{"compound": "HfTaPd6", "space_group": "P63/mmc", "method": "Meep, on r2SCAN", "extinction ratio of the wire-grid polariser at a wavelength of 365 nm [dB]": 38.0, "WGP transmittance at 365 nm [%]": 67}
{"compound": "AgGaSnSe4", "space_group": "I-4", "method": "r2SCAN+rVV10", "r2SCAN phonon thermal conductivity in the a direction at 300 K from Boltzmann transport theory [W/m·K]": 2.03, "κph(300 K) parallel to b from the Peierls–Boltzmann equation at the r²SCAN level [W/m·K]": 2.03, "lattice thermal conductivity along the c axis at 300 K (BTE, r2SCAN) [W/m·K]": 2.28, "phonon mean-free-path at a normalised accumulated thermal conductivity of 0.5 at 300 K (Peierls–Boltzmann equation, r²SCAN) [nm]": 64.5, "isotope-pure κph at T = 300 K, averaged over directions (BTE, r2SCAN) [W/m·K]": 2.13, "four-phonon contribution to the total scattering rate of heat-carrying phonons at 300 K (BTE, r2SCAN) [%]": 18.6}
{"compound": "Ni2Se (010) surface", "space_group": "Cmcm", "method": "DFT-r2SCAN", "γ_surf [J m⁻²]": 0.07}
{"compound": "BaNb2O6", "space_group": "Pbam", "method": "r2SCANh", "cell volume per atom [Å³ per atom]": 13.8, "experimental value": "BaNb2O6 (P21/c): volume 13.86 Å³/atom (diffraction)"}